Simulation summary

## GeSb2S4 (space group R3m), neutral interstitial O (O_i), relative to the pure elements, supercell of 28 atoms
rVV10 results
ΔEf: -0.84 eV

## SnSSe (space group Cm), 2D sheet, number of layers: 2
HSE06 results
theoretical smallest valence-to-conduction band gap at the same k-point: 1.517 eV

## ilmenite-type magnesium metastannate (space group R-3), (11-20) face, 7.9 Å thick
LDA results
surface energy γ: 1.83 J/m^2

## HfPt2Se5Te (space group Cm), (010) face, 3.8 Å thick
r²SCAN results
remark: doubtful: it includes the strain energy of another functional's geometry
surface energy γ: 0.45 J/m^2

## BiSi2NbO8 (space group I-4m2)
HSE06@PBE results
theoretical width of the largest electronic gap close to EF: 2.478 eV
theoretical energy gap between occupied and unoccupied states: 2.478 eV

## ordered Ge0.125Si0.875 (space group Pm), Ga on the Si site (Ga_Si) (site 7 of 7), 1/28 substitution
PBEsol results
theoretical energy gap between occupied and unoccupied states: 0.000 eV

## TiTa2N3 (space group I4/mmm), neutral Ti-on-Ta antisite (Ti_Ta), 30 atoms/cell
PBEsol results
average outward displacement of the defect's nearest neighbors: -0.030 Å
maximum atomic displacement in the host lattice: 0.052 Å

## TaW3S8 (space group Cm)
optB86b-vdW results
remark: doubtful
density of states within about 0.4 eV of the Fermi energy: 0.231 states/eV per atom

## tungsten disulfide (WS2) (space group P63/mmc), 2D sheet, number of layers: 4
r²SCAN results
theoretical smallest valence-to-conduction band gap at the same k-point: 1.982 eV
lab value: bulk WS2 (P63/mmc): smallest direct gap = 1.97 eV (spectroscopic ellipsometry)

## FeGeSi (space group Ima2), (010) face, 5.7 Å thick
PBEsol results
surface energy γ: 1.78 J/m^2

## CoAg (space group P-6m2), (11-20) surface, 6.7 Å film
WC results
net magnetic moment μ: 0.85 μ_B/atom

## 3R-molybdenum disulfide (space group R3m), 2D sheet, number of layers: 3
r2SCAN+D3(BJ) results
theoretical smallest valence-to-conduction band gap at the same k-point: 1.694 eV

## ordered Sn0.4Si0.6 (space group C2/m)
r²SCAN results
density of states within about 0.4 eV of the Fermi energy: 0.111 states/eV per atom

## L12 Fe3Ni (space group Pm-3m), (111) surface, 4.0 Å film
PET-OMat-S (machine-learned potential) results
surface energy γ: 2.20 J/m^2

## tantalum nitride (TaN) (space group P-62m), (10-10) face, 16.3 Å thick
r2SCAN+SOC results
E_vac − EF: 4.56 eV
lab value: TaN (phase not stated): work function = 4.3 eV (film, approximate, gate metal)

## W4SeTe7 (space group P3m1), Sb substituting for W (site 2 of 4), 1 in 12
rev-vdW-DF2 results
theoretical energy gap between occupied and unoccupied states: 0.000 eV

## Na3AsS4 (space group P-421c), (001) surface, 18.0 Å film
PBE results
surface energy γ: 0.24 J/m^2

## RbAuIBr2 (space group P-1), neutral Rb self-interstitial (Rb_i), relative to the pure elements, supercell of 30 atoms
PBE results
remark: doubtful: it includes the strain energy of another functional's geometry
ΔEf: -1.81 eV

## Sn3S5Se (space group R3), 2D sheet, number of layers: 3
PBEsol+D3(BJ) results
theoretical Eg: 1.19 eV

## brucite-type H2CdO2, 2D sheet, layer count 1
LDA results
CBM depth below vacuum: 2.15 eV

## SbAs3 (space group R-3m)
PBE results
volumetric mass density: 5.667 g/cm³
mean distance to the closest neighbouring atom: 2.599 Å
a-axis length: 7.914 Å
lattice parameter c: 11.23 Å
average distance between Sb and its 3 nearest neighbours: 2.762 Å
average distance between As and its 3 nearest neighbours: 2.617 Å

## TiNbO4 (space group Imm2)
MACE-MPA-0 (machine-learned potential) results
formation energy per atom: -2.86 eV/atom

## WSSe, neutral S vacancy (V_S) in a sheet, 36 atoms/cell
AM05 results
remark: doubtful
CBM depth below vacuum: 4.43 eV

## Zn2Cd2Se2STe (space group Pmm2)
PBE results
formation energy per atom: -0.59 eV/atom

## K2PtC2 (space group P-3m1), (11-20) surface, 10.2 Å film
LDA results
ionisation energy: 2.61 eV

## SnSi2Ge3 (space group Cmc21)
HSEsol results
theoretical Eg: 0.73 eV

## VMo4 (space group Fmmm), (010) surface, 4.4 Å film
PBE results
mean distance to the closest neighbouring atom: 2.525 Å
film thickness measured between the outermost atomic centers: 2.162 Å
smallest interatomic separation: 2.479 Å

## MnNiCl2I2 (space group Cm), 2D sheet, number of layers: 2
LDA results
maximum site-projected spin moment: 4.426 Bohr magnetons

## ordered Rb0.5Na0.5H (space group P4/mmm)
SCAN results
remark: doubtful: it includes the strain energy of another functional's geometry
mixing enthalpy with respect to Fm-3m NaH and Fm-3m RbH: 111.5 meV per atom

## ordered Hf0.5Zr0.5W2 (space group F-43m)
optB88-vdW results
remark: doubtful: it includes the strain energy of another functional's geometry
formation energy per atom: -0.16 eV/atom

## As2S2Te (space group I41md)
rev-vdW-DF2 results
formation energy per atom: -0.03 eV/atom

## CdHgZn2Se2S2 (space group Pm)
LDA results
theoretical Eg: 0.29 eV